Computed values

compound & symmetry & case & functional & remark & result & lab value \\
\hline
AlIn5P6 & P-4m2, #115 & under uniaxial strain of +2.4% in the [001] direction, other dimensions fixed & DFT (PBE) & - & CBM effective mass 0.06 m0 & - \\
SnPdAg2 & Pm, #6 & under uniaxial strain of +1.6% in the [100] direction, other dimensions fixed & DFT (PBE) & - & ⟨dNN⟩ 2.843 angstrom; shortest bond length from Ag to its first coordination sphere 2.874 angstrom; longest Ag–neighbour distance in the first coordination sphere 3.244 angstrom & - \\
cubic strontium titanium trioxide & Pm-3m, #221 & biaxial ε∥ = -4.5%, (001) plane & DFT (PBE) & without LO-TO splitting & ω_max(Γ) 632 cm^-1 & unstrained SrTiO3 (cubic perovskite, Pm-3m): highest zone-centre phonon = 546.1 cm⁻¹ (single crystal, 300 K, FTIR reflectivity) \\
CuLiBr2 & P-4m2, #115 & biaxial ε∥ = -0.75%, (001) plane & PET-MAD-S 1.6+D3(BJ) (machine-learned potential) & - & strain-induced change in total energy 0.134 meV atom⁻¹; average of the two in-plane principal stresses (tension taken as positive) -0.134 GPa & - \\
In2SeS & Amm2, #38 & - & r2SCAN+D3(BJ) & - & theoretical density 5.043 g/cm3; ⟨dNN⟩ 2.583 angstrom & - \\
AlCd2Ca2As & P-6, #174 & - & PET-OMat-S (machine-learned potential) & - & Voigt–Reuss–Hill shear modulus 24.75 GPa; aggregate Young's modulus Y (VRH) 62.71 GPa; elastic stiffness coefficient c11 72.63 GPa; elastic stiffness coefficient c12 28.09 GPa; elastic stiffness coefficient c13 33.53 GPa; elastic stiffness coefficient c33 67.82 GPa & - \\
ZnMg2O3 & Pmmm, #47 & at 4.5 GPa & HSE06@PBE & - & theoretical Eg (direct) 4.722 eV & - \\
CsBrF & I4/mmm, #139 & - & B3LYP & - & theoretical VBM–CBM gap 4.26 eV & - \\
CuMg2 & P6222, #180 & - & r2SCAN meta-GGA & doubtful: it includes the strain energy of another functional's geometry & formation energy per atom -0.10 eV atom⁻¹ & CuMg2 (Fddd): formation enthalpy = -28.65 kJ/mol, or -0.09898 eV/atom (calorimetry) \\
Ge2Bi4Se3Te5 & R3m, #160 & - & rev-vdW-DF2 & - & theoretical density 7.228 g/cm3; ⟨dNN⟩ 2.969 angstrom; cell parameter a 4.262 angstrom; lattice parameter c 81.33 angstrom; mean distance d_avg of the 6 nearest atoms from the Bi site 3.099 angstrom & - \\
wurtzite indium monoarsenide & P63mc, #186 & sheared by +2.25% between the [1-100] and [11-20] axes & DFT-LDA & - & lowest Γ-point phonon frequency excluding acoustic modes (imaginary reported as negative) 37.42 cm^-1 & - \\
GaSb4As5 & Cm & - & r2SCAN meta-GGA & - & formation energy per atom -0.05 eV atom⁻¹ & - \\
ZrGeSi2O8 & C2 & - & rigid-ion Morse (force field) & without LO-TO splitting & ω_max(Γ) 1051 cm^-1 & - \\
MgCdTe2 & P4/mmm & -1% uniaxial strain along [001] & PET-OMAD-S (machine-learned potential) & - & strain-induced change in total energy 0.827 meV atom⁻¹; uniaxial tensile stress (negative in compression) -1.026 GPa & - \\
ZnO & F-43m & - & GW (G0W0 from PBE) & - & theoretical Eg (direct) 2.069 eV & band gap = 3.27 eV (zinc blende) \\
IrRu3 & Pmm2, #25 & biaxial ε∥ = -1.5%, (010) plane & rev-vdW-DF2 & - & DOS near EF (about ±0.2 eV) 0.799 states/eV per atom; Fermi-surface average of vF 5.959 10⁵ m/s & - \\
wurtzite gallium mononitride & - & biaxial ε∥ = +1%, (0001) plane & AM05 & - & hole effective mass (harmonic mean over directions) 0.383 m0; strain-induced change in total energy 3.010 meV atom⁻¹; average of the two in-plane principal stresses (tension taken as positive) 4.037 GPa & unstrained GaN (hexagonal, P63mc): hole mass = 0.8 m_e (300 K) \\
SbNbO4 & Cmmm, #65 & - & r2SCAN meta-GGA & doubtful: it includes the strain energy of another functional's geometry & formation energy per atom -2.04 eV atom⁻¹ & - \\
4H-zinc monosulfide & - & - & DFT-LDA & without LO-TO splitting & ω_max(Γ) 352 cm^-1 & ZnS (F-43m): highest zone-centre phonon = 277 cm⁻¹ (Raman scattering at room temperature) \\
B2NAs & Pmm2, #25 & at the lattice parameters of B2NP & PBE+D3(BJ) & - & ⟨dNN⟩ 1.542 angstrom; mean distance d_avg of the 3 nearest atoms from the As site 1.845 angstrom & - \\
MoTi2NbS8 & P-6m2, #187 & - & MS2 & - & DOS near EF (about ±0.4 eV) 0.352 states/eV per atom & - \\
VNbN2 & P3m1, #156 & biaxial ε∥ = +0.5%, (0001) plane & DFT (PBE) & - & DOS near EF (about ±0.2 eV) 0.403 states/eV per atom; strain-induced change in total energy 0.909 meV atom⁻¹; average of the two in-plane principal stresses (tension taken as positive) 3.143 GPa & - \\
dolomite-type CaB2SnO6 & - & at 8 GPa & DFT (PBE) & - & hole effective mass (harmonic mean over directions) 2.484 m0 & - \\
Ge2SSe3 & C2 & -0.8% uniaxial strain along [001] & r2SCAN meta-GGA & - & lowest Γ-point phonon frequency excluding acoustic modes (imaginary reported as negative) 57.44 cm^-1; orientationally averaged electronic relative permittivity εr,∞ 6.265; orientationally averaged refractive index in the long-wavelength limit 2.503 & - \\
Cd2AsI & P3m1, #156 & sheared by +4.5% between the [0001] and [1-100] axes & r2SCAN+rVV10 & - & strain-induced change in total energy 0.564 meV atom⁻¹; shear stress component 0.099 GPa & - \\
TiPbSr2O6 & Amm2, #38 & - & DFT-LDA & doubtful & hole effective mass (harmonic mean over directions) 0.951 m0 & - \\
cubic GaMn3 & Fm-3m, #225 & +3% strain applied along the [110] axis & DFT (PBEsol) & - & DOS near EF (about ±0.2 eV) 0.893 states/eV per atom; Fermi-surface average of vF 1.716 10⁵ m/s; maximum local spin moment 2.546 μB; strain-induced change in total energy 1.138 meV atom⁻¹; uniaxial tensile stress (negative in compression) 3.951 GPa & unstrained GaMn3 (I4/mmm): ordered moment = 3 μB (powder, for Mn, neutron diffraction) \\
D023-ZrGa3 & I4/mmm & - & DFT (PBEsol) & - & volume 16.7 A^3/atom & - \\
ZnCd2Te3 & Cmc21, #36 & biaxial ε∥ = +2%, (010) plane & PBE0@PBE & - & theoretical Eg (direct) 2.088 eV & - \\
CaH2O2 & - & 2D sheet, +0.75% equibiaxial in-plane strain & DFT (PBE) & - & IP 4.91 eV & - \\
AlPtCoTi & Pmmm, #47 & biaxial ε∥ = -1.6%, (001) plane & MACE-MPA-0 (machine-learned potential) & - & strain-induced change in total energy 5.965 meV atom⁻¹; average of the two in-plane principal stresses (tension taken as positive) -4.471 GPa & - \\
Na2SiMoO6 & R-3, #148 & - & HSE06 hybrid DFT & - & theoretical VBM–CBM gap 2.77 eV & - \\